According to PET-MAD-S 1.6 (machine-learned potential), rhombohedral SnCSi₆ [R3m] has an energy of formation of 0.27 eV/atom.
At the PBE level, HfTa2NbN4 [Cmmm] shows a longest distance from Nb to its first shell of neighbours of 2.242 Å.
In experiments on FePt (P4/mmm), the volume is 13.70 Å³/atom (diffraction). At the PBE level, L10 FePt shows a volume of 14.0 Å³/atom.
At the PBEsol level, tetragonal Sn₂GeC [P4̄m2] shows a density of states within about 0.2 eV of the Fermi level of 0.180 states/eV per atom and a mean Fermi velocity of 3.905 10⁵ m/s.
According to PBEsol, tetragonal Ag₂ZnSnS₄ [I4̄2m] (remark: doubtful: the gap is so narrow that the bands may be crossed or inverted) has a calculated smallest direct gap of 0.088 eV.
According to PBE, tetragonal YSc₃Ga₃N₇ [I4mm] (remark: doubtful: the gap is so narrow that the bands may be crossed or inverted) has a calculated band gap of 0.14 eV.
At the PBEsol level, cubic perovskite SrSnO₃ (remark: without LO-TO splitting) shows a top optical phonon of 691 cm-1.
According to rev-vdW-DF2, h-BN [P6₃/mmc] (-2% equibiaxial strain in (0001)) (remark: doubtful) has a hole mass (harmonic mean over directions) of 1.129 m_e and an energy relative to the unstrained cell of 25.78 meV/atom.
When unstrained Fe2SiO4 (Pnma) is measured, the ordered moment is 4.41 μB (single crystal, for Fe, single-crystal neutron diffraction). According to WC, γ-Fe₂SiO₄ (lattice parameters set to Pd₂SiO₄ values) has a density of states within about 0.4 eV of the Fermi level of 0.464 states/eV per atom, a spin polarisation near the Fermi level of -99.98 % and a largest spin moment on one atom of 3.524 μB.
Measurements on ZnSiO3 (C2/c) find a volume of 11.05 Å³/atom (diffraction). At the PBEsol level, ZnSiO3 [Imm2] (started as Imm2) shows a volume of 8.7 Å³/atom.
At the PET-OMAD-S (machine-learned potential) level, orthorhombic YSc₂In₂N₅ [Cmcm] shows a shear modulus (Hill average) of 110.6 GPa, a Young's modulus (Hill average) of 274.8 GPa, a highest zone-centre vibration of the computed cell of 582.4 cm⁻¹, an energy relative to the I4mm order of -0.536 meV/atom, a Poisson's ratio (Hill average) of 0.242 and a longitudinal speed of sound in a polycrystal of 7.123 km/s.
According to PBE, orthorhombic CoVFeSi₂ [Pbcm] has a net moment of 0.40 μB/atom.
According to PBE, tetragonal HfZr₂GeO₈ [P4̄m2] has a hole mass (harmonic mean over directions) of 1.282 m_e.
According to GW (G0W0@PBE), tetragonal LaAgOS [P4/nmm] has a calculated band gap of 2.11 eV.
According to HSE06, cubic ordered Sn₀.₅Si₀.₅O₂ [F4̄3m] has a calculated smallest direct gap of 4.878 eV.
According to PBE, orthorhombic IrCoCu₂Al₄ [Cmm2] has an energy of formation of -0.52 eV/atom.